crystal & space group & system & lab value & theory & remark & result \\
\hline
a-InGaZnO (In:Ga:Zn = 1:3:2) & - & Zn atom (neighbours O at 1.96, 1.97 and 1.98 Å; H at 1.69 Å; nearest metal Ga at 3.27 Å; 1.69 Å from the defect) at interstitial H (charge -1; as H on metal; nearest metals Zn at 1.7 Å, Zn at 2.1 Å, Ga at 2.5 Å, In at 3.2 Å and Zn at 3.4 Å) & - & HSE06 ΔSCF on r2SCAN geometries & not checked against measurements; a learned potential made the glass; usually not the lowest form at this charge; without the cell's charged background, about 0.2 eV higher per unit of positive charge & Zn 2p BE shift vs. mean Zn BE of the defect-free film -0.43 eV \\
GaAs(110) fully covered with Ga-OH and As-H groups (one OH per top Ga, one H per top As) & - & - & - & r2SCAN on r2SCAN+rVV10 geometries & the surface is metastable, as it has a lower form & local electronic dielectric constant ε$_{el}$ (middle of a thin slab, out of plane) 10.3 \\
wet-etch step in which aqueous F⁻ breaks the Si-O bond of the SiO$_2$ cluster model Si(OSiH$_3$)$_3$-OSiH$_3$ & - & microsolvated by 3 extra waters, 1 mol/L etchant, associative route & - & ωB97M-V/SMD//B3LYP-D4 & this method missed its lab check; the change with temperature is unreliable & Gibbs energy of activation at 80 °C taken as the largest increase from the reactants or any preceding minimum 92.1 kJ/mol; base-10 logarithm of the per-bond Eyring rate in s⁻¹ at 80 °C and an etchant concentration of 1 mol L⁻¹ -0.8 \\
H interstitial in 4:2:3 (In:Ga:Zn) amorphous In-Ga-Zn oxide & - & mean across sites, E$_F$ at CBM, reservoir ½H$_2$ & - & HSE06 hybrid DFT & a learned potential made the glass; not checked against measurements; some of its traps are shallow in r2SCAN, and may ionise in a larger cell & formation energy at charge -1 0.74 eV \\
L12 ScPd$_3$ & #221 & - & a = 3.982 Å (diffraction) & r2SCAN meta-GGA & - & lattice constant a 3.9737 angstrom \\
dissociative (e,2e) reaction of gas-phase SbHCl leading to neutral SbCl and the H⁺ ion & - & - & - & ωB97M-V//ωB97X-D3(BJ) & not checked against measurements & thermochemical threshold at 0 K 15.97 eV \\
V_O–N complex near the a-Al$_2$O$_3$/a-InGaZn$_4$O$_7$ interface & - & in the amorphous Al$_2$O$_3$, 5.2 Å away from interface 1 & - & r2SCAN meta-GGA & one site in one model; shallow levels aren't counted & most stable defect charge state with the Fermi energy at the amorphous InGaZn$_4$O$_7$ valence-band edge 1 e; stable defect charge for the Fermi level at the bottom of the conduction band of amorphous InGaZn$_4$O$_7$ -1 e \\
freestanding (111)-oriented cubic Fm-3m ZrO$_2$ thin film with a thickness of 5 cation layers & - & at -1.5% biaxial strain, bare, held to its symmetry & - & r2SCAN+rVV10 & not checked against measurements; keeps its phase only while its symmetry is held & average bond length d$_{avg}$ in cation layer 1 from the surface (mean of both sides of the slab) 2.188 angstrom; average bond length d$_{avg}$ in cation layer 2 from the surface (mean of both sides of the slab) 2.187 angstrom; average bond length d$_{avg}$ in cation layer 3 from the surface (mean of both sides of the slab) 2.192 angstrom \\
HfZrO4 & P-1 & Cr on Zr's site, an ordered alloy & - & HSE06 hybrid DFT & less sure for a partly filled d or f shell; the host's gap may be too narrow; this method missed its lab check & (−/2−) CTL above the VBM 4.51 eV; (−/2−) CTL below the CBM 0.94 eV \\
cubic Ta & #229 & stretched along [100] with all other stress components relaxed to a constant 4 GPa hydrostatic pressure, stress and strain in excess of their hydrostatic values & - & r2SCAN meta-GGA & - & frequency of the softest non-translational phonon mode in a small supercell under 15% tensile strain (negative values denote imaginary modes) 1.30 THz \\
Si(100)-(2×1) surface with every surface dimer terminated by one H per atom & - & etch step (*Si)2SiF2 + HF(g) + H2O(g) → (*Si)SiF3 + *SiH + H2O(g) (HF breaking the Si-Si back bond, with H2O as the proton's relay; once the site has reacted with 1 HF), 1.18 nm² surface cell & - & r2SCAN+rVV10 & not checked against measurements & co-adsorption energy of both molecules before reaction (negative if bound) -0.85 eV; overall reaction energy, separated reactants to separated products -1.29 eV; energy of reaction from the isolated reactants to the adsorbed products, without desorption -1.41 eV; energy to desorb the gaseous product 0.12 eV \\
gas-phase reaction Y(OSiMe3)3 → Y(OSiMe3)2 + OSiMe3 & - & - & - & r2SCAN-D4//PBE0-D3(BJ) & not checked against measurements & bond strength as the dissociation enthalpy at T = 298 K 510.3 kJ/mol \\
complex of W_Mo and a nearby H adatom in unsupported monolayer 2H-MoSe$_2$ & - & - & - & r2SCAN+rVV10 & the same atoms are lower as another defect; such values missed their lab check & (+/0) CTL above the VBM 0.71 eV; (+/0) CTL below the CBM 0.87 eV; ε(+1/0) vs. vacuum -4.88 eV; (0/−) CTL above the VBM 1.53 eV; (0/−) CTL below the CBM 0.04 eV; ε(0/-1) vs. vacuum -4.05 eV \\
solid Cr(C6H6)2 & - & molecular crystal, space group Pa-3, 4 formula units per primitive cell & - & rev-vdW-DF2 & this method missed its lab check on differences between like compounds; probably too high, as the crystal has no thermal expansion or disorder & entropy of sublimation at 298 K and 1 bar 169 J/(mol K) \\
amorphous MoO3 with 4.1 OH per nm² (a model of molybdenum's native oxide) & - & MoCl5 adsorbed on a full inhibitor layer of 3-hexyne (bound by hexyne + H* → C6H11*; 2.7 per nm²), less one molecule per cell,, 1.46 nm² cell & - & rev-vdW-DF2//r2SCAN+rVV10 & not checked against measurements; one patch of a glass that a learned potential made & molecular adsorption energy (negative if bound) -0.73 eV \\
Si-precovered Mo(110) (16.9 × 10¹⁴ Si cm⁻²): N$_2$* → 2 N* & - & surface cell area 1.12 nm² & - & rev-vdW-DF2 & this method missed its lab check on clean surfaces' barriers; the barrier may be too high, as the path starts above the reactants' lowest state; a lower path, on which other bonds change too, may exist & forward activation barrier from the adsorbed reactant 1.44 eV; reverse barrier referenced to the products adsorbed separately 2.97 eV; energy of the activated complex relative to the reactant in the gas phase 1.31 eV \\
oxygen vacancy near the HfO$_2$/Si(001) interface & - & 6.5 Å into the amorphous HfO2 from interface 1, the upper (001) face of Si against HfO2, at a site bonded to 3 Hf, Fermi level at the VBM of Si, against O2 molecules & - & r2SCAN meta-GGA & one site in one model; not checked against measurements & formation energy of the defect with charge q = +1 5.05 eV; formation energy of the defect with charge q = 0 6.19 eV \\
[WO$_2$F$_3$(H$_2$O)]⁻ = [WO$_2$F$_3$(OH)]²⁻ + H⁺ (aqueous) & - & - & - & ωB97M-V/C-PCM//B3LYP-D4 with no outer waters and a literature proton hydration energy & the same calculation in ωB97M-V/SMD missed its lab check & −log K$_a$ at 25 °C 7.8 \\
polar orthorhombic HfO$_2$ & #29 & F$_{O}$-Ti$_{Hf}$, ground-state configuration in each charge state & - & r2SCAN meta-GGA & the supercell may bias an open shell's anisotropy; not checked against measurements & slope of defect formation energy vs. (001) biaxial tensile strain, charge state -1, Fermi level at VBM -12 meV/%; formation energy strain slope, uniaxial tension ∥ [100], q = -1, E$_F$ − E$_{VBM}$ = 0 20 meV/% \\
an O vacancy near the interface of amorphous Al2O3 on amorphous InGa3Zn2O8 & - & 2.6 Å into the amorphous InGa3Zn2O8 from interface 1, total charge 0, reaction: the O vacancy + H2 → 2 H on its cations & - & RPBE + transition-state theory with a kT/h prefactor & one path at one site in one model; not checked against measurements & log10 k$_f$ (k$_f$ in s⁻¹, ZPE-corrected) at 125 °C -0.1; log10 k$_f$ (k$_f$ in s⁻¹, ZPE-corrected) at 400 °C 5.5; log10 k_−1 (k_−1 in s⁻¹, reverse step, ZPE-corrected) at 125 °C 2.3; log10 k_−1 (k_−1 in s⁻¹, reverse step, ZPE-corrected) at 400 °C 6.8 \\
aqueous cleavage of the Si-N bond of SiCl(OH)2-NHSiH3 (a cluster model of nitride with leftover Cl) by OH⁻ & - & microsolvated by 3 extra waters, 1 mol/L etchant, associative route & - & ωB97M-V/SMD//B3LYP-D4 & this method missed its lab check; a lower path may exist; ωB97M-V's Si-N barriers are far below those from measured etch rates & gas-phase electronic energy term in the Gibbs free energy barrier ΔG‡ at 25 °C 33.9 kJ/mol; continuum solvation contribution to ΔG‡ at 25 °C 44.1 kJ/mol; ΔZPE term of the free-energy barrier ΔG‡ at 25 °C -6.8 kJ/mol; ΔH$_{therm}$ contribution to ΔG‡(25 °C) -5.8 kJ/mol; entropy correction (-TΔS) to the Gibbs activation energy at 25 °C 11.0 kJ/mol \\
the reaction CNH2* → NH2* + C* on Al/Co-terminated CoAl(110) & - & - & - & rev-vdW-DF2 & not checked against measurements & energy of reaction with all species adsorbed separately 0.42 eV \\
gas-phase ion-pair formation e⁻ + InMe2(NEt2) → InMe(NEt2)⁺ + CH3⁻ + e⁻ & - & - & - & ωB97M-V//ωB97X-D3(BJ) & not checked against measurements & thermochemical threshold at 0 K 8.37 eV \\
cubic Al$_2$Y & #227 & O$_{i}$ & - & DFT (PBEsol) & not checked against measurements & formation energy above that of the most favorable O site, at the Al-rich extreme where the formation energy of a native defect falls to zero 0.00 eV; formation energy above that of the most favorable O site, at the Y-rich extreme where the formation energy of a native defect falls to zero 0.00 eV; formation energy relative to the most stable O site, at the midpoint of the chemical potential range 0.00 eV \\